- RuSbP in #31: r2SCAN meta-GGA rate of change of the band gap with pressure 1.3 meV/GPa, calculated ∂E<sub>g</sub>/∂(ln V) -0.20 eV, calculated direct-gap volume deformation potential a<sub>V</sub> -1.07 eV, bulk modulus 152 GPa
- C5H7N3O2 in P-1: r2SCAN+rVV10 rate of change of the band gap with pressure -136 meV/GPa, calculated ∂E<sub>g</sub>/∂(ln V) 2.08 eV, calculated direct-gap volume deformation potential a<sub>V</sub> 1.69 eV, bulk modulus 15.3 GPa
- tetragonal boropollucite CsSi<sub>2</sub>BO<sub>6</sub>: r2SCAN meta-GGA rate of change of the band gap with pressure 51.3 meV/GPa, calculated ∂E<sub>g</sub>/∂(ln V) -4.80 eV, calculated direct-gap volume deformation potential a<sub>V</sub> -4.80 eV, bulk modulus 93.6 GPa
- RhSr<sub>2</sub>F<sub>8</sub> in #12: r2SCAN meta-GGA rate of change of the band gap with pressure -3.5 meV/GPa, calculated ∂E<sub>g</sub>/∂(ln V) 0.21 eV, calculated direct-gap volume deformation potential a<sub>V</sub> 0.13 eV, volume scaling exponent of the magnetic moment 0.07, bulk modulus 60.5 GPa
- HgMgTe<sub>2</sub> in #156: r2SCAN+rVV10 rate of change of the band gap with pressure 68.3 meV/GPa, calculated ∂E<sub>g</sub>/∂(ln V) -2.76 eV, calculated direct-gap volume deformation potential a<sub>V</sub> -2.76 eV, bulk modulus 40.5 GPa
- alpha-Mg3Bi2 in P-3m1: r2SCAN+rVV10 rate of change of the band gap with pressure 27.2 meV/GPa, calculated ∂E<sub>g</sub>/∂(ln V) -1.15 eV, calculated direct-gap volume deformation potential a<sub>V</sub> -4.41 eV, bulk modulus 42.3 GPa [expt.: bulk modulus = 37 GPa (trigonal CaAl2Si2-type, 300 K, equation of state fit to powder XRD)]
- MnZn<sub>2</sub>Te<sub>3</sub> in #9: r2SCAN+rVV10 rate of change of the band gap with pressure -35.8 meV/GPa, calculated ∂E<sub>g</sub>/∂(ln V) 1.74 eV, volume scaling exponent of the magnetic moment 0.15, bulk modulus 48.6 GPa
- NiAl2TeO6 in C2/c: r2SCAN+U rate of change of the band gap with pressure 16.8 meV/GPa, calculated ∂E<sub>g</sub>/∂(ln V) -2.00 eV, calculated direct-gap volume deformation potential a<sub>V</sub> -2.66 eV, volume scaling exponent of the magnetic moment -0.02, bulk modulus 119 GPa
- NiGaCrO4 in Imma: r2SCAN+U rate of change of the band gap with pressure 6.9 meV/GPa, calculated ∂E<sub>g</sub>/∂(ln V) -1.49 eV, calculated direct-gap volume deformation potential a<sub>V</sub> -1.99 eV, volume scaling exponent of the magnetic moment 0.13, bulk modulus 214 GPa
- columbite-type V<sub>2</sub>ZnO<sub>6</sub>: r2SCAN meta-GGA rate of change of the band gap with pressure -1.5 meV/GPa, calculated ∂E<sub>g</sub>/∂(ln V) 0.24 eV, calculated direct-gap volume deformation potential a<sub>V</sub> 0.27 eV, bulk modulus 159 GPa [expt.: V2ZnO6 (monoclinic ambient phase, C2/m): bulk modulus = 129 GPa (300 K, high-pressure synchrotron powder XRD)]
- Bi<sub>3</sub>Ca<sub>6</sub>As in #14: r2SCAN+rVV10 rate of change of the band gap with pressure 42.0 meV/GPa, calculated ∂E<sub>g</sub>/∂(ln V) -1.37 eV, calculated direct-gap volume deformation potential a<sub>V</sub> -1.37 eV, bulk modulus 32.6 GPa
- CoSr<sub>4</sub>O<sub>6</sub> in #167: r2SCAN+U rate of change of the band gap with pressure 10.9 meV/GPa, calculated ∂E<sub>g</sub>/∂(ln V) -1.10 eV, calculated direct-gap volume deformation potential a<sub>V</sub> -1.05 eV, volume scaling exponent of the magnetic moment 1.56, bulk modulus 101 GPa
- Sc<sub>2</sub>Ba<sub>3</sub>TeO<sub>9</sub> in #186: r2SCAN meta-GGA rate of change of the band gap with pressure 45.5 meV/GPa, calculated ∂E<sub>g</sub>/∂(ln V) -5.20 eV, calculated direct-gap volume deformation potential a<sub>V</sub> -5.20 eV, bulk modulus 114 GPa
- perovskite VRbF<sub>3</sub>: r2SCAN+U rate of change of the band gap with pressure 22.4 meV/GPa, calculated ∂E<sub>g</sub>/∂(ln V) -1.68 eV, calculated direct-gap volume deformation potential a<sub>V</sub> -2.23 eV, volume scaling exponent of the magnetic moment 0.08, bulk modulus 75.1 GPa
- BaSi2As2 in P42mc: r2SCAN+rVV10 rate of change of the band gap with pressure -33.9 meV/GPa, calculated ∂E<sub>g</sub>/∂(ln V) 2.01 eV, calculated direct-gap volume deformation potential a<sub>V</sub> 2.14 eV, bulk modulus 59.4 GPa
- skutterudite Co<sub>2</sub>Ge<sub>3</sub>S<sub>3</sub>: r2SCAN meta-GGA rate of change of the band gap with pressure 1.1 meV/GPa, calculated ∂E<sub>g</sub>/∂(ln V) -0.13 eV, bulk modulus 119 GPa
- ZnTe2O5 in Pbcn: r2SCAN meta-GGA rate of change of the band gap with pressure -12.9 meV/GPa, calculated ∂E<sub>g</sub>/∂(ln V) 0.91 eV, calculated direct-gap volume deformation potential a<sub>V</sub> 0.91 eV, bulk modulus 70.8 GPa
- C₉H₂₅NOPbSi₂ in P-1: r2SCAN+rVV10 rate of change of the band gap with pressure 45.2 meV/GPa, calculated ∂E<sub>g</sub>/∂(ln V) -0.38 eV, calculated direct-gap volume deformation potential a<sub>V</sub> -0.35 eV, bulk modulus 8.4 GPa
- Pd<sub>2</sub>OF<sub>2</sub> in #141: r2SCAN meta-GGA rate of change of the band gap with pressure 42.8 meV/GPa, calculated ∂E<sub>g</sub>/∂(ln V) -2.26 eV, calculated direct-gap volume deformation potential a<sub>V</sub> -2.24 eV, bulk modulus 52.8 GPa
- C8H6O6Pb in P-1: r2SCAN+rVV10 rate of change of the band gap with pressure -55.5 meV/GPa, calculated ∂E<sub>g</sub>/∂(ln V) 1.46 eV, calculated direct-gap volume deformation potential a<sub>V</sub> 0.14 eV, bulk modulus 26.4 GPa
- CrBa<sub>2</sub>F<sub>6</sub> in #64: r2SCAN+U rate of change of the band gap with pressure -71.5 meV/GPa, calculated ∂E<sub>g</sub>/∂(ln V) 4.30 eV, calculated direct-gap volume deformation potential a<sub>V</sub> 4.19 eV, volume scaling exponent of the magnetic moment 0.03, bulk modulus 60.2 GPa
- CsSb<sub>2</sub>S<sub>4</sub> in #2: r2SCAN+rVV10 rate of change of the band gap with pressure -108 meV/GPa, calculated ∂E<sub>g</sub>/∂(ln V) 2.09 eV, calculated direct-gap volume deformation potential a<sub>V</sub> 1.39 eV, bulk modulus 19.4 GPa
- La<sub>3</sub>CI<sub>5</sub> in #2: r2SCAN+rVV10 rate of change of the band gap with pressure -86.3 meV/GPa, calculated ∂E<sub>g</sub>/∂(ln V) 1.72 eV, calculated direct-gap volume deformation potential a<sub>V</sub> 1.30 eV, bulk modulus 19.9 GPa
- PaCeBa<sub>2</sub>O<sub>6</sub> in #225: r2SCAN meta-GGA rate of change of the band gap with pressure -12.5 meV/GPa, calculated ∂E<sub>g</sub>/∂(ln V) 1.43 eV, calculated direct-gap volume deformation potential a<sub>V</sub> 1.37 eV, volume scaling exponent of the magnetic moment -0.07, bulk modulus 114 GPa